Calculated properties

* monoclinic C2F6Se [P2_1/m], P = 3 GPa: r²SCAN+D3(BJ) length of lattice vector b 7.183 Å, unit cell dimension c 5.550 Å, density 3.352 g/cc, average nearest-neighbour interatomic distance 1.491 Å
* orthorhombic BPt2 [Pnnm], P = 16 GPa: r²SCAN length of lattice vector b 5.522 Å, unit cell dimension c 3.221 Å, density 17.90 g/cc, average nearest-neighbour interatomic distance 2.125 Å, distance from platinum to the closest atom in its first coordination shell 2.125 Å, maximum first-shell bond length around platinum 2.128 Å
* monoclinic thiourea [P2_1/c]: HSE06+D3 length of lattice vector b 7.036 Å, unit cell dimension c 13.22 Å, density 1.329 g/cc, average nearest-neighbour interatomic distance 1.141 Å, lattice parameter β (conventional cell) 96.57 deg, distance from sulfur to the closest atom in its first coordination shell 1.624 Å [experimental value: a = 4.237, b = 7.145, c = 13.009 Å (300 K, synchrotron X-ray powder diffraction, on the paper's own axes), density 1.31 g/cm³ (monoclinic)]
* triclinic C16H12N8O2 [P-1]: r²SCAN+D3(BJ) (remark: doubtful: two programs disagree under rVV10) length of lattice vector b 7.520 Å
* triclinic C16H8N2 [P-1]: r²SCAN+D3(BJ) length of lattice vector b 8.287 Å, unit cell dimension c 9.009 Å, density 1.444 g/cc, average nearest-neighbour interatomic distance 1.169 Å [experimental value: a = 3.798, b = 8.391, c = 9.099 Å (103 K, X-ray diffraction, on the paper's own axes)]
* C12H11Cl3CoN6 [P-1]: r²SCAN+D3(BJ) length of lattice vector b 9.681 Å, unit cell dimension c 12.36 Å, density 1.746 g/cc, average nearest-neighbour interatomic distance 1.250 Å, distance from chlorine to the closest atom in its first coordination shell 2.025 Å, maximum first-shell bond length around chlorine 2.542 Å [experimental value: a = 6.717, b = 9.674, c = 12.513 Å (single crystal, 100 K, single-crystal X-ray diffraction, on the paper's own axes)]
* monoclinic C6H9N3S2 [P2_1]: rVV10 (remark: doubtful) length of lattice vector b 7.413 Å
* monoclinic silicon tetrachloride [C2/c]: HSE06+D3 (remark: doubtful: two programs disagree under rev-vdW-DF2) length of lattice vector b 5.579 Å, unit cell dimension c 10.89 Å
* monoclinic C6H14O5 [C2], P = 6 GPa: r²SCAN+D3(BJ) length of lattice vector b 6.964 Å, unit cell dimension c 4.621 Å, density 1.764 g/cc, average nearest-neighbour interatomic distance 1.049 Å, distance from hydrogen to the closest atom in its first coordination shell 0.993 Å, maximum first-shell bond length around hydrogen 1.099 Å [experimental value: C6H14O5 (C2): a = 10.675, b = 7.35, c = 5.197 Å (on the paper's own axes)]
* cyclododecasulfur (sulfur): r²SCAN+D3(BJ) length of lattice vector b 9.113 Å, unit cell dimension c 14.53 Å, density 2.085 g/cc, average nearest-neighbour interatomic distance 2.049 Å, distance from sulfur to the closest atom in its first coordination shell 2.048 Å, maximum first-shell bond length around sulfur 2.052 Å [experimental value: a = 4.725, b = 9.104, c = 14.532 Å (diffraction, on the paper's own axes), density 2.04 g/cm³ (cyclododecasulfur (S12), orthorhombic, single crystal)]
* orthorhombic In3Ni5 [Cmmm], +1.6% (010) biaxial strain: r²SCAN length of lattice vector b 7.852 Å, unit cell dimension c 4.050 Å, density 9.397 g/cc, average nearest-neighbour interatomic distance 2.602 Å, distance from nickel to the closest atom in its first coordination shell 2.572 Å, maximum first-shell bond length around nickel 2.824 Å
* PdTaF6 [C2/m]: r²SCAN+rVV10 length of lattice vector b 5.976 Å, unit cell dimension c 5.309 Å, density 5.837 g/cc, average nearest-neighbour interatomic distance 1.951 Å, lattice parameter β (conventional cell) 109.7 deg
* C7H10N2O2 [P-1], at 6 GPa: r²SCAN+D3(BJ) length of lattice vector b 5.704 Å, unit cell dimension c 9.843 Å, density 1.829 g/cc, average nearest-neighbour interatomic distance 1.118 Å, distance from carbon to the closest atom in its first coordination shell 1.074 Å, maximum first-shell bond length around carbon 1.524 Å
* orthorhombic FeGa2 [Fddd]: HSE length of lattice vector b 7.925 Å, unit cell dimension c 8.384 Å, density 8.471 g/cc, average nearest-neighbour interatomic distance 2.466 Å
* orthorhombic AlF8Nb [Amm2]: HSE06+D3 (remark: doubtful: two programs disagree under rev-vdW-DF2) length of lattice vector b 7.339 Å, unit cell dimension c 6.694 Å, mean distance d_avg of the 6 nearest atoms from the Al site 2.229 Å
* monoclinic C2H7NS [Cc], P = 3 GPa: HSE06+D3 (remark: doubtful: two programs disagree under rVV10) length of lattice vector b 8.250 Å, unit cell dimension c 8.775 Å [experimental value: C2H7NS (Cc): a = 5.187, b = 9.311, c = 8.847 Å (193 K, X-ray diffraction, on the paper's own axes)]
* monoclinic C2H9N4O4As [Cc], P = 0.5 GPa: r²SCAN+D3(BJ) (remark: doubtful: two programs disagree under rVV10) length of lattice vector b 6.621 Å, unit cell dimension c 16.19 Å, relative change in volume ΔV/V_0 -2.795 %
* monoclinic C3H6N6O5 [P2_1/c], P = 1.5 GPa: r²SCAN+D3(BJ) (remark: doubtful: two programs disagree under rVV10) length of lattice vector b 7.458 Å [experimental value: C3H6N6O5 (P21/c): a = 10.165, b = 7.812, c = 9.959 Å (173 K, X-ray diffraction, on the paper's own axes)]
* monoclinic sodium azide [C2/m]: GGA-PBEsol length of lattice vector b 3.656 Å, density 1.870 g/cc, average nearest-neighbour interatomic distance 1.506 Å, lattice parameter β (conventional cell) 108.7 deg [experimental value: a = 6.211, b = 3.658, c = 5.323 Å (on the paper's own axes); NaN3 (hexagonal, R-3m): density 1.846 g/cm³ (293 K)]
* C24H12 [P21/c]: r²SCAN+D3(BJ) (remark: doubtful: two programs disagree under rVV10) length of lattice vector b 4.637 Å [experimental value: a = 10.085, b = 4.691 Å (single crystal, 295 K, single-crystal X-ray diffraction, on the paper's own axes)]
* monoclinic C10H8BrN3O2 [P2_1/m]: r²SCAN+D3(BJ) (remark: doubtful) length of lattice vector b 6.729 Å
* triclinic C30H20OTe [P-1]: rVV10 (remark: doubtful: a label or description may not fit the structure that was computed) length of lattice vector b 11.00 Å, unit cell dimension c 11.90 Å
* monoclinic C18H10Cl2N2O4 [P2_1/c]: r²SCAN+D3(BJ) (remark: doubtful: two programs disagree under rVV10) length of lattice vector b 3.748 Å
* monoclinic Br4CdTi2 [C2/m]: GGA-PBEsol length of lattice vector b 3.339 Å, unit cell dimension c 6.102 Å, density 4.558 g/cc, average nearest-neighbour interatomic distance 2.681 Å, lattice parameter β (conventional cell) 92.39 deg